Calculations on a neutral nickel-on-aluminum antisite (next to 6 Al and 4 Ni) in Rh2Ni3Al10 in P4/mmm (periodic cell with 30 atoms) with GGA-PBE yield a density of states N(E) averaged over approximately EF ± 0.4 eV of 0.449 states/eV per atom.

With RPBE, we obtain for the (100) surface of Ta2Se in P4/nmm (5.0 Å film) a work function of 3.4 eV.

Calculations on a neutral tellurium vacancy (site 6 of 7) in GeBiSb3Te7 in P3m1 (36-atom supercell, referenced to the pure elements) with LDA (remark: doubtful: it includes the strain energy of another functional's geometry) yield an energy of formation of 2.2 eV.

Calculations on iodine replacing bromine in ordered CsCl0.5Br0.5 in R-3m (substituted fraction x = 1/7) with PBE+D4 (remark: doubtful: it includes the strain energy of another functional's geometry) yield a substitution energy of 0.5 eV.

With SevenNet-0 (machine-learned potential), we obtain for BaCaZr2O6 in P4/mmm a volume per atom of 15 Å³ per atom.

With PBE+D3(BJ), we obtain for indium replacing molybdenum in molybdenite (MoS2) in P6_3/mmc (substituted fraction x = 1/8) (remark: doubtful) a cell spin magnetic moment of 0.162 Bohr magnetons and a maximum local spin moment of 0.030 Bohr magnetons.

With GGA-PBE, we obtain for the (10-10) surface of WTiN2 in P-3m1 (9.8 Å film) a work function of 3.9 eV.

Calculations on an isolated sheet of AlCl3 in C2/m (layer count 1) with PBE+D3(BJ) yield a cleavage energy of 0.2 J/m2.

Calculations on the corundum-type Ga2O3(0001) surface (t_film = 13.4 Å) with GGA-PBEsol yield an average nearest-neighbour interatomic distance of 1.896 Å, a slab thickness between the outermost nuclei of 11.37 Å and a minimum nearest-neighbour distance of 1.782 Å.

With LDA, we obtain for an isolated sheet of ordered W0.5Mo0.5Te2 in Pmma (number of layers: 2) an electron affinity of 4.0 eV.

Calculations on Cu2AgTaSe4 in P-42m with PET-OMat-S (machine-learned potential) yield a G_Hill of 15.92 GPa, an aggregate Young's modulus Y (VRH) of 40.52 GPa and a maximum zone-centre vibrational frequency of the computational cell of 259.5 cm⁻¹.

Calculations on ordered W0.5Mo0.5O2 in Cmmm with revPBE yield a density of states N(E) averaged over approximately EF ± 0.4 eV of 0.335 states/eV per atom.

With GGA-PBEsol, we obtain for the (010) surface of AlBNP in Cm (4.6 Å film) a work function of 4.4 eV.

With TPSS, we obtain for the ordered PbS0.5Se0.5(11-20) surface in P3m1 (t_film = 10.4 Å) a calculated smallest direct gap of 0.589 eV. As measured, bulk PbS0.5Se0.5 (alloy, Fm-3m) has a band gap of 0.33 eV (300 K).

Calculations on the (110) surface of ZrCu2Cd in Fm-3m (9.1 Å film) with PW91 (remark: doubtful: it includes the strain energy of another functional's geometry) yield a surface formation energy of 1.6 J/m2.

With PBE+D3(BJ), we obtain for an isolated sheet of HfSeTe in P3m1 (number of layers: 5) (remark: doubtful) a work function of 4.8 eV.

With r²SCAN+D3(BJ)-ATM, we obtain for the t-HfO2(1 0 0) surface (t_film = 9.0 Å) an ionisation energy of 5.3 eV.

With r²SCAN, we obtain for YSc2Al2N5 in R3m a lattice parameter a of 3.126 Å and a lattice parameter c of 38.26 Å.

With LDA, we obtain for cadmium replacing iridium in A15 Ti3Ir (Cd doping level: 25%) a density of states N(E) averaged over approximately EF ± 0.4 eV of 1.284 states/eV per atom.

With SevenNet-0+D3(BJ) (machine-learned potential), we obtain for an isolated sheet of InGaSSe in R3m (layer count 1) a formation energy of -0.5 eV/atom.

With TPSS, we obtain for an isolated sheet of CoCl2 in P-3m1 (number of layers: 2) an electron affinity of 5.6 eV.

Calculations on an isolated sheet of 10H-PbI2 (layer count 1) with MACE-MPA-0+D3(BJ) (machine-learned potential) yield a cleavage energy of 0.2 J/m2.

With rev-vdW-DF2, we obtain for TiGaSb in Fdd2 a calculated energy band gap of 0.0 eV.

With LDA, we obtain for the ordered Sn0.5Si0.5O2(0 1 0) surface in Cmmm (t_film = 9.6 Å) an average nearest-neighbour interatomic distance of 1.831 Å, a slab thickness between the outermost nuclei of 8.674 Å and a minimum nearest-neighbour distance of 1.710 Å.

With r²SCAN, we obtain for the Ta2WMo2(0 1 0) surface in Fmmm (t_film = 4.6 Å) (remark: doubtful: it includes the strain energy of another functional's geometry) a surface formation energy of 2.9 J/m2.

Calculations on a sheet of In2Ga4Se3Te2S with GGA-PBEsol (remark: doubtful) yield an ionisation energy of 5.6 eV.

With GFN1-xTB (tight binding), we obtain for Al2InGa9N12 in Cm a volume per atom of 13 Å³ per atom.

With GFN1-xTB (tight binding), we obtain for In3Ga3AlBN8 in Cm (remark: doubtful: the cell and its end members may not have kept one structure) a mixing energy relative to In3Ga3Al2N8 and In3Ga3B2N8 in the Cm structure of 13.56 meV per atom.

With PBEsol+D3(BJ), we obtain for Bi4Sb4SeSTe10 in P1 a mixing energy relative to Bi2Sb2SeTe5 and Bi2Sb2STe5 in the Cm structure of 0.013 meV per atom.

Calculations on a neutral gallium vacancy in InGaO3 in R32 (periodic cell with 40 atoms) with GGA-PBE yield a cell spin magnetic moment of 3 Bohr magnetons and a maximum local spin moment of 0.316 Bohr magnetons.

With GGA-PBEsol, we obtain for neutral carbon at an interstitial site in Zn2La in Fd-3m (periodic cell with 24 atoms) a density of states N(E) averaged over approximately EF ± 0.4 eV of 0.611 states/eV per atom.

With GGA-PBEsol, we obtain for the tetragonal MgF2(1 1 0) surface (t_film = 9.8 Å) an electron affinity of 2.9 eV.